Crystal  Symmetry  System  Theory  Remark  Calculated band gap [eV]  experiment
KBrF$_6$  R$\bar{3}$m, No. 166  -  EV93  -  3.83  -
barium bismuth selenide BaBiSe$_3$  P$\bar{1}$, No. 2  -  GGA-PBEsol  -  0.00  BaBiSe3 (orthorhombic BaBiSe3 type, P212121): band gap 0.9 eV (powder, 300 K, diffuse reflectance)
Pd$_5$Sn intermetallic  Pmmn, No. 59  keeping the Pd$_5$Al lattice  WC  -  0.00  -
PbSnS2  Amm2  +2% biaxial strain in the (001) plane, other dimensions held  HISS  doubtful: the k-points may have missed a band edge, or a crossing of bands  1.59  unstrained PbSnS2 (Pnma): optical gap 1.05 eV
lithium yttrium iodide LiYI$_4$  C2/m, No. 12  -  DFT-LDA  -  0.88  -
CoPt$_3$Ni$_4$ intermetallic  Imm2, No. 44  -  HSE  -  0.00  -
Rb3NbSe2Te2  Fmm2  -  HSE  -  2.17  -
Cu2Ge  Fm-3m  -  r²SCAN  -  0.00  -
barium calcium oxide Ba$_4$CaO$_5$  I4/m, No. 87  -  HSE  -  3.55  -
chromium iron cobalt boride Cr$_6$FeCoB$_4$  Amm2, No. 38  +1.6% equibiaxial strain in (001), other strain components zero  GGA-PBEsol  -  0.00  -
barium gallium selenide Ba$_2$GaSe  Cmcm, No. 63  [100], [001] shear strain component = +1.5%  DFT-LDA  -  0.00  -
FePd intermetallic  Pm$\bar{3}$m, No. 221  -  GGA-PBEsol  not the ground state  0.00  -
indium gallium aluminum arsenide InGa$_2$Al$_3$As$_6$  R3, No. 146  -  GGA-PBEsol  -  0.75  -
NbRuCo$_4$ intermetallic  F$\bar{4}$3m, No. 216  biaxial ε$_∥$ = -0.75%, (111) plane  rSCAN  -  0.00  -
lanthanum copper oxide La$_2$CuO$_4$  I4/mmm, No. 139  keeping the Gd$_2$CuO$_4$ lattice  r2SCAN-L  -  0.00  -
alpha-O  C2/m  -1% uniaxial strain along [010]  r2SCAN+D3(BJ)  -  2.35  -